sodium oxide (P4₂/mnm), gap: G0W0
functional: the Bethe-Salpeter equation (on r2SCAN's bands)
BSE binding energy of the lowest singlet exciton: 0.507 eV
splitting between the lowest singlet exciton and the first bright exciton: 0.000 meV
energy of the first non-dark singlet exciton relative to the lowest singlet: 0.000 meV
first bright exciton's total oscillator strength: 0.54 per nm³
oscillator strength of the first bright exciton along its strongest polarization direction: 1.6 per nm³
energy of the lowest singlet exciton relative to the lowest triplet: 52.3 meV

Mg₄Cd₂In₂Te (P-3m1)
functional: r2SCAN
solar absorptivity of a planar surface: 21 %
plasmonic quality factor −ε_1/ε_2 at 800 nm: 0.74
R at 800 nm: 73 %
light transmittance τ_v of a layer of thickness 10 nm under daylight illumination: 15 %

Cd₃ZrSe₂Cl₆ (P2)
functional: HSE06+D3
magnetic moment per atom: 0.00 μ_B/atom

K₂Au₃BH₄ (P3)
functional: r2SCAN+rVV10, from the optical spectrum
Drude plasma energy ħω_p: 5.09 eV

Nb₅Ga₄ (P6₃/mcm)
functional: a learned potential, at 300 K with vibrations, on a structure that the potential relaxed and DFT didn't
volume at 300 K from a machine-learned potential including vibrational effects: 16.58 Å³/atom
measured: volume = 16.60 Å³/atom (diffraction)

Hf4Mo3Pt (Im-3m)
functional: PBE
calculated band gap: 0.00 eV

lutetium oxyfluoride (P2₁/c)
functional: r2SCAN
high-frequency dielectric constant: 3.14
minimum optical phonon frequency at q = 0: 72 1/cm
maximum phonon frequency ω_max at Γ (with NAC): 651 1/cm

lithium zinc germanate (I-4m2)
functional: r2SCAN, averaged at 300 K
average effective mass of holes: 1.97 m0

BaPdGe3 (I4mm)
functional: r2SCAN
magnetic moment per atom: 0.00 μ_B/atom

LiCuIn₂O₄ (P-3m1)
functional: r2SCAN
magnetic moment per atom: 0.00 μ_B/atom

KH₂SI (Pmma)
functional: rev-vdW-DF2
magnetic moment per atom: 0.00 μ_B/atom

K₄B₁₀O₁₅(OH)₄ (C2/c)
functional: r2SCAN
theoretical density: 2.34 g/cm^3
energy above the convex hull of competing phases: -6 meV/atom
E_coh: 5.82 eV atom⁻¹

AlSCl (Pmn21)
functional: r2SCAN+rVV10
highest zone-centre vibrational wavenumber excluding the longitudinal-optical (LO) shift: 563 1/cm
phonon frequency ω of the strongest Raman-active mode with 120 < ω < 400 cm⁻¹: 246 1/cm
scattering efficiency S of the strongest band at Raman shifts from 120 to 400 cm⁻¹: 292.3 10⁻⁹ per cm and steradian
total Raman scattering efficiency in the 120–400 cm⁻¹ range (excluding LO modes): 340.0 10⁻⁹ per cm and steradian
integrated intensity of the strongest Raman peak between 120 and 400 cm⁻¹ relative to the whole spectrum: 53 %

NaCo(CO₃)₂ (R-3)
functional: PBEsol
volume per atom: 9.7 Å³/atom

K₂MgBr₄ (I4/mmm)
functional: r2SCAN
high-frequency dielectric constant: 2.75

Fe₃GaH (Pm-3m), double counting: fixed, kelvin: 600
functional: PBEsol+DMFT at 600 K with a fixed double counting
magnetic-ion PDOS normalized to the total DOS at the poorer DMFT gap edge (0 when the gap is absent or determined by a wide band): 0.0 %